First-principles data

Measurements on Si0.5Ge0.5 (diamond-type random alloy, Fd-3m) find a highest zone-centre phonon of 490 cm⁻¹ (film, 300 K, Raman scattering). Within GFN1-xTB (tight binding), trigonal ordered Si0.5Ge0.5 (P3m1) (remark: without LO-TO splitting) is found to have a highest zone-center phonon of 433 cm-1. A 2D form of SiSe2 was studied in HSEsol, where its calculated smallest direct gap equals 1.765 eV. YInAlGaO6 (R3) (+1% biaxial strain in the (0001) plane) was studied in r²SCAN+D3(BJ)-ATM (remark: doubtful), where its hole mass (harmonic mean over directions) equals 2.252 m_e. A 2D form of SrBi2Se4 was studied in HSE06+D3(BJ), where its calculated smallest direct gap equals 2.190 eV. Within PW91, cubic WS3 (Pm-3m) (remark: doubtful: it includes the strain energy of another functional's geometry) is found to have a formation energy of 0.0 eV/atom. Within MACE-MPA-0 (machine-learned potential), VWN2 (Imm2) (+2.4% uniaxial strain along [001], other dimensions held) is found to have an energy relative to the unstrained cell of 8.996 meV/atom and a uniaxial stress, positive in tension of 12.19 GPa. trigonal AgGaS2 (P3m1) was studied in r²SCAN+D3(BJ), where its density of states within about 0.2 eV of the Fermi level equals 0.683 states/eV per atom. Within DFT-PBE, a 2D form of SnSeTe is found to have a mean distance to the nearest neighbour of 2.839 Å, a height between the outermost atoms of 3.408 Å, a lattice constant a of 3.988 Å and a mean distance from the Sn site to its 6 nearest neighbours of 2.867 Å. rhombohedral ordered Ge2.5Sn0.5N4 (R-3m) was studied in DFT-PBEsol, where its volume equals 11 Å³/atom. Within rigid-ion Morse (force field), monoclinic ordered Sn0.5Ge0.5O2 (P2_1/c) is found to have a volume of 11 Å³/atom. Within DFT-PBEsol, rhombohedral ordered ZnSe0.5Te0.5 (R3m) is found to have a volume of 25 Å³/atom. Within GFN1-xTB (tight binding), rhombohedral ordered Ge0.75Si0.25 (R3m) (-1.2% biaxial strain in the (11-20) plane) is found to have a volume of 23 Å³/atom. Experimentally, CdS (F-43m) has a = 5.83 Å (cF8) and a density of 4.82 g/cm³ (cubic). Within PBE+D3(BJ), zinc-blende CdS (F-43m) is found to have a lattice constant a of 5.843 Å, a density of 4.811 g/cm³, a mean distance to the nearest neighbour of 2.530 Å and a shortest distance from Cd to another atom of 2.530 Å. tetragonal GeSb2S4 (I-4m2) was studied in DFT-PBE, where its density equals 4.493 g/cm³, its mean distance to the nearest neighbour equals 2.722 Å, its lattice constant a equals 5.493 Å, its lattice constant c equals 10.89 Å and its mean distance from the S site to its first shell of neighbours equals 2.739 Å. MgGe2TiO5 (P3m1) was studied in r²SCAN+rVV10, where its volume equals 14 Å³/atom. orthorhombic CoPd3Ni2 (Amm2) (+3% biaxial strain in the (001) plane) was studied in DFT-PBEsol, where its density of states within about 0.2 eV of the Fermi level equals 1.524 states/eV per atom, its spin polarisation near the Fermi level equals -78.06 %, its largest spin moment on one atom equals 2.017 μB, its energy relative to the unstrained cell equals 20.71 meV/atom and its mean in-plane stress, positive in tension equals 8.451 GPa. Y2TaNbO8 (P2) was studied in DFT-PBE, where its volume equals 13 Å³/atom. rhombohedral Ga2NP (R3m) was studied in DFT-PBE, where its density of states within about 0.2 eV of the Fermi level equals 0.071 states/eV per atom. Within DFT (r2SCAN), tetragonal Ag5FBr4 (I4/mmm) (at 3 GPa) is found to have a calculated smallest direct gap of 1.531 eV. A sheet of In5GaTe2Se4 was studied in revPBE, where its hole mass (harmonic mean over directions) equals 0.246 m_e. tetragonal AlNbO4 (I-4m2) was studied in DFT-PBEsol, where its volume equals 11 Å³/atom. Within PBE+D3, In3GaN4 (P-43m) is found to have a formation energy of -0.1 eV/atom. Within DFT-PBEsol, MgZn2O3 (R3) (at 15 GPa) is found to have a hole mass (harmonic mean over directions) of 0.751 m_e. Within DFT-PBEsol, MgNb2Se6 (P42/mnm) is found to have a calculated band gap of 0.0 eV.